Simulation summary

## trigonal diplatinum silicide [P31m], Fe<sub>Si</sub> (9-fold site), on 1 of 9 sublattice sites
GGA-PBEsol results
a: 6.542 Å
c: 3.505 Å
mean dopant–neighbour distance over the 9 closest atoms: 2.551 Å
ΔV/V (per-atom volumes): 0.452 %

## tetragonal NbAu<sub>6</sub>Zn [P4/mmm]
r²SCAN results
a: 4.133 Å
c: 8.082 Å
crystallographic density D<sub>x</sub>: 16.11 g/cm3
average nearest-neighbor distance: 2.888 Å
mean Zn–neighbor distance (12 nearest neighbors): 2.898 Å

## HfSeTe [P3m1], Br substituting for Se (site 1 of 4), 1 in 16
r²SCAN+D3(BJ) results
a: 3.854 Å
c: 26.10 Å
mean dopant–neighbour distance over the 3 closest atoms: 2.831 Å
ΔV/V (per-atom volumes): 0.081 %

## rhombohedral Ru<sub>2</sub>Ir<sub>2</sub>CuAl<sub>3</sub> [R-3m]
GGA-PBEsol results
a: 4.201 Å
c: 20.54 Å
crystallographic density D<sub>x</sub>: 11.60 g/cm3
average nearest-neighbor distance: 2.547 Å
separation of the closest pair of atoms: 2.525 Å

## MnNiCu2 [P4/mmm]
GGA-PBEsol results
a: 3.563 Å
c: 3.641 Å

## rock-salt indium monotelluride
r²SCAN results
a: 6.230 Å
experimental value: a = 6.18 Å (cubic rocksalt, 300 K, powder X-ray diffraction)

## monoclinic BaAs<sub>2</sub>F<sub>8</sub> [C2/m]
r²SCAN+D3(BJ) results
a: 9.375 Å
unit-cell parameter b: 5.047 Å
c: 6.857 Å
crystallographic density D<sub>x</sub>: 4.530 g/cm3
average nearest-neighbor distance: 1.935 Å
mean Ba–neighbor distance (14 nearest neighbors): 2.938 Å

## V4Cr2Mn3 [P-3m1]
r²SCAN results
a: 4.032 Å
c: 7.490 Å
crystallographic density D<sub>x</sub>: 7.440 g/cm3
average nearest-neighbor distance: 2.434 Å
separation of the closest pair of atoms: 2.397 Å

## Ti3InN [C2/m], Si substituting for In, 1 in 6
r²SCAN results
a: 9.838 Å
unit-cell parameter b: 4.136 Å
c: 7.974 Å
mean dopant–neighbour distance over the 14 closest atoms: 2.990 Å
ΔV/V (per-atom volumes): -1.895 %

## tetragonal MgTiNi<sub>2</sub>Sb<sub>2</sub> [I-42d], Te<sub>Sb</sub>, x_Te = 25%
r²SCAN results
a: 5.963 Å
c: 11.95 Å
mean dopant–neighbour distance over the 10 closest atoms: 2.829 Å
ΔV/V (per-atom volumes): 0.538 %

## monoclinic HfTiSi<sub>2</sub>O<sub>8</sub> [Pm], N<sub>O</sub> (site 8 of 8), on 1 of 32 sublattice sites
HSE06 results
a: 4.410 Å
unit-cell parameter b: 2.894 Å
c: 9.012 Å
mean dopant–neighbour distance over the 3 closest atoms: 1.916 Å
ΔV/V (per-atom volumes): 0.532 %

## 2H-gallium phosphide, Fe<sub>Ga</sub>, on 1 of 18 sublattice sites
r²SCAN results
a: 3.841 Å
c: 6.330 Å
mean dopant–neighbour distance over the 4 closest atoms: 2.338 Å
ΔV/V (per-atom volumes): -0.111 %

## rhombohedral KLaIn<sub>2</sub>Cl<sub>6</sub> [R3], Se<sub>Cl</sub> (site 2 of 2), on 1 of 18 sublattice sites
GGA-PBEsol results
a: 7.632 Å
c: 19.83 Å
mean dopant–neighbour distance over the 4 closest atoms: 2.951 Å
ΔV/V (per-atom volumes): -0.846 %

## tetragonal ordered CoGe<sub>0.2</sub>Si<sub>0.8</sub> [P4/m]
r²SCAN results
a: 6.415 Å
c: 2.615 Å
crystallographic density D<sub>x</sub>: 7.401 g/cm3
average nearest-neighbor distance: 2.355 Å
separation of the closest pair of atoms: 2.319 Å

## tetragonal CaZrP [P4/nmm]
r²SCAN results
a: 4.137 Å
c: 7.747 Å
crystallographic density D<sub>x</sub>: 4.065 g/cm3
average nearest-neighbor distance: 2.900 Å
separation of the closest pair of atoms: 2.835 Å

## trigonal InGa<sub>2</sub>Al<sub>3</sub>N<sub>6</sub> [P31m], Sn<sub>Ga</sub>, on 1 of 6 sublattice sites
r²SCAN results
a: 5.583 Å
c: 5.254 Å
mean dopant–neighbour distance over the 4 closest atoms: 2.063 Å
ΔV/V (per-atom volumes): 2.659 %

## tetragonal LuSi<sub>2</sub>NbO<sub>8</sub> [I-4], Al<sub>Si</sub> (site 2 of 2), on 1 of 8 sublattice sites
r²SCAN results
a: 4.737 Å
c: 10.53 Å
mean dopant–neighbour distance over the 4 closest atoms: 1.774 Å
ΔV/V (per-atom volumes): 0.552 %

## monoclinic Cu<sub>2</sub>AlGaS<sub>4</sub> [C2]
HSE06 results
a: 7.572 Å
unit-cell parameter b: 10.49 Å
c: 5.353 Å
crystallographic density D<sub>x</sub>: 3.889 g/cm3
average nearest-neighbor distance: 2.283 Å
mean Al–neighbor distance (4 nearest neighbors): 2.263 Å

## tetragonal HfV<sub>2</sub>H<sub>4</sub> [I4<sub>1</sub>/a]
r²SCAN results
a: 5.393 Å
c: 7.795 Å

## cubic WFe<sub>4</sub>Zn [F-43m], Mn<sub>Fe</sub>, on 1 of 16 sublattice sites
r²SCAN results
a: 6.681 Å
mean dopant–neighbour distance over the 6 closest atoms: 2.374 Å
ΔV/V (per-atom volumes): -0.499 %

## triclinic Pb<sub>3</sub>CdSn<sub>3</sub>Te<sub>7</sub> [P1]
r²SCAN results
a: 4.527 Å
unit-cell parameter b: 7.824 Å
c: 13.79 Å

## monoclinic AgHgS [C2/m]
r²SCAN results
a: 6.228 Å
unit-cell parameter b: 6.306 Å
c: 7.777 Å
crystallographic density D<sub>x</sub>: 7.777 g/cm3
mean Ag–neighbor distance (2 nearest neighbors): 2.385 Å

## monoclinic ordered Cd<sub>0.125</sub>Zn<sub>0.875</sub>S [Pm], Hg<sub>Zn</sub> (site 4 of 7), on 1 of 14 sublattice sites
r²SCAN results
a: 6.720 Å
unit-cell parameter b: 3.865 Å
c: 12.71 Å
mean dopant–neighbour distance over the 4 closest atoms: 2.519 Å
ΔV/V (per-atom volumes): 1.825 %

## triclinic SnBGe<sub>10</sub> [P1], intermediate pair configuration
r²SCAN results
a: 8.291 Å
unit-cell parameter b: 8.393 Å
c: 9.103 Å
minimum B–B separation: 3.440 Å